Computed values

MACE-MPA-0+D3(BJ) (machine-learned potential) run on ordered AlSb0.5P0.5 in R3m finished: atomic volume = 24 Å³ per atom
GLLB-SC run on BiSbSeTe2, free-standing 2D crystal, +4.5% uniaxial strain in its plane, at right angles to a shortest lattice vector finished: calculated bandgap = 0.8 eV
PBE run on Ta3Nb3Pb2 in R32 finished: D(E) averaged from about 0.2 eV below to about 0.2 eV above EF = 1.127 states/eV per atom
LDA run on ZrCl4 in P2/c finished: calculated direct band gap = 3.245 eV
PET-OMat-S (machine-learned potential) run on Pt3Fe3TaSc in P-4m2, -1% biaxial strain in the (001) plane finished: total energy per atom referenced to zero strain = 2.188 meV/atom, mean in-plane stress σ∥ (positive = tensile) = -2.422 GPa
PBEsol run on ordered Ga0.5Al0.5As in P3m1, -1.6% biaxial strain in the (0001) plane finished: lowest Γ-point phonon frequency excluding acoustic modes (imaginary reported as negative) = 58.68 1/cm
PBE run on AlBi3O6 in R3, +3% biaxial strain in the (0001) plane finished: out-of-plane strain ε⊥ for the (0001) orientation = -3.087 %
PBEsol run on Pd2Co3 in I4/mmm, spins alternating (100) planes finished: D(E) averaged from about 0.4 eV below to about 0.4 eV above EF = 1.662 states/eV per atom, maximum site-projected spin moment = 1.855 μB, ΔE vs. the FM-initialized calculation = 167.9 meV per Co atom
HSE06 run on ordered Hf0.5Ti0.5O2 in P-4m2 finished: calculated bandgap = 3.9 eV; vs lab value: Hf0.5Ti0.5O2 (orthorhombic, Pbcn): optical gap 3.42 eV (film, annealed, indirect allowed transition, XPS Hf:Ti 0.38:0.62, optical absorption)
PBE run on Mg2ZnO3 in I4/mmm, +1.5% biaxial strain in the (001) plane finished: total energy per atom referenced to zero strain = 2.971 meV/atom, mean in-plane stress σ∥ (positive = tensile) = 3.628 GPa
Stillinger-Weber (force field) run on Hg3S2Se in P3m1 finished: single-crystal elastic constant C44 = 19.96 GPa, VRH Poisson's ratio = 0.341, speed of sound (longitudinal, polycrystalline) = 3.410 km s⁻¹, polycrystalline transverse sound velocity = 1.675 km s⁻¹, Debye temperature from elastic constants = 188.9 K
r²SCAN run on Ge2ZrTiO6 in Pmm2 (remark: doubtful: it includes the strain energy of another functional's geometry) finished: formation enthalpy = -2.3 eV/atom
r²SCAN run on Sc2AsPO8 in I-4m2, +2% uniaxial strain along [100] finished: harmonic mean of the directional hole effective masses = 3.147 m_e
LDA run on Sn4SiGe3 in P3m1, -1.5% biaxial strain in the (0001) plane finished: atomic volume = 26 Å³ per atom
MACE-MPA-0 (machine-learned potential) run on FeSi-type OsSi finished: Voigt–Reuss–Hill shear modulus = 89.69 GPa, polycrystalline Young's modulus (Hill) = 215.2 GPa, single-crystal elastic constant C11 = 166.1 GPa, single-crystal elastic constant C12 = 96.14 GPa, single-crystal elastic constant C44 = 165.0 GPa, VRH Poisson's ratio = 0.200
PBEsol run on ordered Ge0.5Si0.5O2 in P63, at 12 GPa finished: atomic volume = 14 Å³ per atom
SevenNet-0 (machine-learned potential) run on Cr3Hf2ZrN6 in Amm2, at 4 GPa finished: atomic volume = 10 Å³ per atom
PBEsol run on Si2GeO6 in C222, at 5 GPa finished: maximum distance from O to its first-shell neighbors = 1.721 angstrom, volumetric strain = -4.094 %
optB86b-vdW run on Ga3InSe3S in P3m1 (remark: doubtful: it includes the strain energy of another functional's geometry) finished: formation enthalpy = -0.6 eV/atom
PBE run on SnSi4Ge5 in Imm2 finished: maximum distance from Si to its first-shell neighbors = 2.452 angstrom
PBE run on TaGeSi in I4mm, +1% uniaxial strain along [110] finished: total density of states (TDOS) at EF = 0.286 states/eV per atom, mean carrier speed at the Fermi energy = 7.710 10⁵ m/s, total energy per atom referenced to zero strain = 1.624 meV/atom, uniaxial stress (tension positive) = 3.419 GPa
PBEsol run on Nb2O2F3 in C2/c, +2% biaxial strain in the (001) plane finished: atomic volume = 13 Å³ per atom; vs lab value: unstrained Nb2O2F3 (C2/c): volume 12.79 Å³/atom (296 K, diffraction)
r²SCAN run on Cr2MnTe4 in C2/m finished: calculated bandgap = 0.0 eV
PBE run on CdHgTe2 in Pmn21 finished: atomic volume = 37 Å³ per atom
PBE run on SnTiBa2O6 in P4/mmm, -1% biaxial strain in the (110) plane finished: out-of-plane strain ε⊥ for the (110) orientation = 0.589 %
r²SCAN run on NbTa2Si6 in C222, +3% biaxial strain in the (001) plane finished: maximum distance from Ta to its first-shell neighbors = 2.926 angstrom, out-of-plane strain ε⊥ for the (001) orientation = -0.942 %
SevenNet-0+D3(BJ) (machine-learned potential) run on Zn2Cd2S3Se in R3m, +3% uniaxial strain along [0001] finished: total energy per atom referenced to zero strain = 5.226 meV/atom, uniaxial stress (tension positive) = 2.494 GPa
r²SCAN+D3(BJ)-ATM run on Li2H6SeSO10 in P1 (remark: doubtful: this method may have relaxed the cell to another structure than the given one) finished: atomic volume = 9 Å³ per atom
PBE run on rhodochrosite (MnCO3) in R-3c finished: calculated bandgap = 2.4 eV
PET-MAD-S 1.6 (machine-learned potential) run on W4BSe in I-4m2 finished: lowest Γ-point phonon frequency excluding acoustic modes (imaginary reported as negative) = -109.5 1/cm
MS2 run on In4Cu in Ccce finished: D(E) averaged from about 0.2 eV below to about 0.2 eV above EF = 0.380 states/eV per atom
PBE run on ordered NaCl0.5Br0.5 in R-3m, +2% biaxial strain in the (10-10) plane, other dimensions held finished: static dielectric constant κ = 8